Calculations on Zn8Ti12N9 [P-3] with r²SCAN yield a bulk modulus of 152 GPa.
With r²SCAN, we obtain for the point defect Hᵢ in AlB₄V [Immm] a change of the cell's net moment with one H atom added of 0.22 μB.
With r²SCAN, we obtain for Al₄O₁₂Si₃ [C2/c] a density of 3.64 g/cm³ and a cohesive energy of 6.38 eV/atom.
Calculations on the (001) surface plane of Cs₄Cu₂Ga₂Li₄S₃Se₅ [P1] with r²SCAN yield a surface energy of 0.28 J/m2.
Calculations on the (0001) surface of Sc3PbB5 [P-6m2] with r²SCAN yield a surface energy of 0.38 J/m2.
Calculations on Ga₂GeSe₂Si [R3̄m] with the study of doping limits (r2SCAN+rVV10, against HSE06's band edges) yield a n-type doping limit below the conduction-band bottom of -0.20 eV and a p-type doping limit above the valence-band top of -0.85 eV.
Calculations on the (0001) surface of Ga2AlS4 [R-3m] with HSE06, as a correction to r2SCAN+rVV10 yield an ionisation energy by HSE06 of 8.00 eV and an electron affinity by HSE06 of 5.55 eV.
Calculations on the (0001) surface plane of Au₂C₂V₂W [P6₃/mmc] with r²SCAN yield a surface energy of 0.93 J/m2.
Calculations on tricalcium phosphate [P2₁/c] with r²SCAN yield a density of 3.06 g/cm³, an energy above competing phases of 19 meV/atom and a cohesive energy of 5.87 eV/atom. Measurements on Ca3(PO4)2 (phase not stated) find a density of 3.14 g/cm³ (amorphous powder) and a cohesive energy of 7278 kJ/mol (298 K, enthalpy of atomisation at 298.15 K).
Calculations on orthorhombic ruthenium ditelluride with HSE06 yield a calculated least direct gap of 1.72 eV and a calculated band gap with spin-orbit coupling of 0.98 eV. In experiments on RuTe2 (Pa-3), the band gap is 0.39 eV (single crystal, optical absorption).
Calculations on the (101̄2) surface plane of BLaNi₄ [P6/mmm] (spin-unpolarized) with r²SCAN yield a work function of 3.67 eV.
With r2SCAN+rVV10, we obtain for manganese bismuth selenide [C2/m] a calculated band gap of 1.00 eV.